| formula | space group | system | experiment | theory | remark | theoretical Eg [eV] |
|---|---|---|---|---|---|---|
| cubic Pd6Mg2B | Fm-3m | - | - | HSE03 | - | 0.00 |
| LuInC3N6 | R3 | - | - | WC | - | 2.48 |
| VI3 | C2/m | - | VI3 (phase not stated): band gap 0.6 eV (bulk) | PBEsol+DMFT | - | 0.00 |
| rhombohedral C4Cl3CoO4Ge | R3 | pressure: 2 GPa | - | HSE06+D3(BJ) | - | 4.60 |
| orthorhombic WTeO6 | Cmmm | ε_biax = +1.6% in the (100) plane | - | AM05 | - | 0.92 |
| Mn6Ge2P | P-62m | no spin | - | PBEsol+SOC | - | 0.00 |
| monoclinic SnGeSi4C4 | Cm | pressure: 12 GPa | - | HSE | - | 0.00 |
| hexagonal VMo3S8 | P-6m2 | - | - | SOGGA11 | - | 0.00 |
| Ga3Se2S | P3m1 | +0.75% biaxial strain in the (0001) plane | - | HSE06+D3 | doubtful: the cell may not be fully relaxed | 1.71 |
| Be2Zn3S5 | R3m | +2.4% uniaxial strain along [0001], other dimensions held | - | mBJ | - | 3.88 |
| monoclinic Zn2CdCa3N2As2 | Pm | - | - | GLLB-SC | - | 0.46 |
| tetragonal In3Sc4N7 | I4/mmm | I4/mmm atomic arrangement with 19% mixed pairs | - | HSE | - | 1.18 |
| tetragonal LiNa2SbS4 | I-4 | - | - | GGA-PBEsol | - | 2.12 |
| Mg5Zn | Amm2 | +3% biaxial strain in the (100) plane, other dimensions held | - | HSE | - | 0.00 |
| trigonal Cu7MgS5Se3 | P3m1 | ε_biax = +1.5% in the (0001) plane | - | GGA-PBEsol | - | 0.00 |
| tetragonal Zn3MgTe4 | P-4m2 | - | Zn3MgTe4 (alloy, F-43m): band gap 2.4 eV (UV-vis-NIR transmittance) | TASK | - | 2.89 |
| monoclinic VZr2HfN4 | C2 | AFM, alternating (110) planes | - | HSE | - | 0.00 |
| TaW4Mo4 | I4/mmm | - | - | r²SCAN | - | 0.00 |
| orthorhombic GeSi2O6 | C222 | ε_biax = -0.8% in the (001) plane | - | r²SCAN | - | 5.36 |
| cubic BiCu3S4 | P-43m | - | - | HSE | - | 0.00 |
| PtSn2S6 | - | two-dimensional structure | - | HSEsol | - | 2.35 |
| C10H10O4S2 | P-1 | - | - | DD-r2SCANH | - | 5.37 |
| cubic AlAg2NaF6 | Fm-3m | pressure: 6 GPa | - | HSE | - | 4.36 |
| trigonal CdMgSe2 | P3m1 | using the MgZnSe2 cell parameters | - | PBE0@PBE | - | 3.28 |